fluorite CdF2 (Fm-3m): calculated and measured properties

Debye temperature: experiment: 317 K (CaF2 type, 298 K, diffraction, X-ray Debye-Waller factors); 328 K | calculated: GGA-PBE 284 K; vdW-DF3-opt2 306 K; GGA-PBEsol 317.7 K; OFR2 317 K; SevenNet-0 (machine-learned potential) 252 K; HSE 314 K; LDA 335.8 K; PBE0 317 K; RPBE 247 K; r²SCAN 331 K; HSE06+D3 326 K; HSEsol 333 K; rVV10 302 K; PET-OMAD-S (machine-learned potential) 301.2 K
Thermal expansion at 300 K: experiment: 22 10⁻⁶/K (fluorite, single crystal, 295 K); 21 10⁻⁶/K (fluorite, 298 K); 21.3 10⁻⁶/K (295 K, X-ray diffraction); 19 10⁻⁶/K (fluorite) | calculated: GGA-PBEsol 17.48 10⁻⁶/K; PET-OMAD-S (machine-learned potential) 18.01 10⁻⁶/K; LDA 14.87 10⁻⁶/K; r²SCAN 15.89 10⁻⁶/K
Melting point: experiment: 1370 K; 1345 K (cubic); 1100 °C, or 1373 K (cubic) | calculated: r²SCAN 1154 K
Density: experiment: 6.33 g/cm³ (298 K) | calculated: r2SCAN+rVV10 6.47 g/cm³; GGA-PBEsol 6.369 g/cm³; HSE 6.28 g/cm³; GGA-PBE 6.042 g/cm³; r²SCAN 6.385 g/cm³; r2SCAN0 6.49 g/cm³; LDA 6.724 g/cm³; rev-vdW-DF2 6.21 g/cm³
Lattice thermal conductivity at 300 K: experiment: 4.4 W/(m K) (thermal conductivity, 300 K, steady-state longitudinal heat flow); 4.3 W/(m K) (thermal conductivity, 300 K) | calculated: r2SCAN+D3(BJ) 5.516 W/(m K); Boltzmann equation in r2SCAN 4.46 W/(m K); PET-MAD-S 1.6 (machine-learned potential) 4.619 W/(m K); r²SCAN 4.5 W/(m K); PET-OMAD-S (machine-learned potential) 3.474 W/(m K); PET-OMAD-S+D3(BJ) (machine-learned potential) 4.28 W/(m K); GGA-PBEsol 3.783 W/(m K); PET-OMat-S+D3(BJ) (machine-learned potential) 3.524 W/(m K)
Electronic dielectric constant: experiment: 2.4 (fluorite, 80 K) | calculated: PBEsol+D3(BJ) 2.896; PBE+D3(BJ) 2.845; r2SCAN0 2.43; GGA-PBE 2.85; r²SCAN 2.648; r2SCAN with independent particles and r2SCAN's gap, on the r2SCAN structure 2.69; HSE 2.51; B3LYP 2.53; PBE0 2.5; GGA-PBEsol 2.868; BLYP 2.84; r2SCAN, on the r2SCAN+D4 structure 2.65; revPBE 2.82; LDA 2.929